DFT results

## Ba2NBr (R-3m)
r2SCAN results
volume: 29 Å³ per atom

## Ba2AgO2Cl (R-3m)
AFQMC on cohesion (with the RPA's size correction) results
cohesive energy by AFQMC: 4.50 eV per atom
share of the cohesive energy that comes from correlation: 38 %

## Al2SnO5 (Cmcm)
DD-RSH-CAM with spin-orbit coupling results
calculated band gap: 6.9 eV

## NaO2 (Cmce)
r2SCAN results
volume: 13 Å³ per atom
experiment: NaO2 (Pnnm): volume = 13.53 Å³/atom (diffraction)

## Dy3Co2Si3 (Cmcm)
r2SCAN results
volume: 18 Å³ per atom

## Mn2FeGe3 (Cmmm)
r2SCAN results
density: 7.14 g/cm³
energy above competing phases: 54 meV/atom
cohesive energy: 3.87 eV/atom
states at Fermi level: 0.38 per eV per atom

## MnNiRhSn (F-43m)
r2SCAN results
largest atomic moment: 3.96 μB
magnetisation: 0.99 T
size of the spin polarisation at Fermi level: 55 %
lead of parallel spins over the best other order: 38 meV per magnetic atom
experiment: MnNiRhSn (L2_1 Heusler, Fm-3m): saturation moment per atom = 1.01 μB

## ScRhTe (F-43m)
HSE06 results
calculated band gap: 1.1 eV

## MnCo8 (I4/mmm)
r2SCAN results
density: 8.71 g/cm³
energy above competing phases: 44 meV/atom
cohesive energy: 4.57 eV/atom
states at Fermi level: 0.59 per eV per atom

## Li4ScF7 (F-43m)
r2SCAN results
shear modulus: 17 GPa
Young's modulus: 47 GPa

## Ca3ZnO (Pm-3m)
r2SCAN results
shear modulus: 31 GPa
Young's modulus: 77 GPa

## (102)-oriented MoGe2 surface (Pnma)
r2SCAN results
surface energy: 1.6 J/m²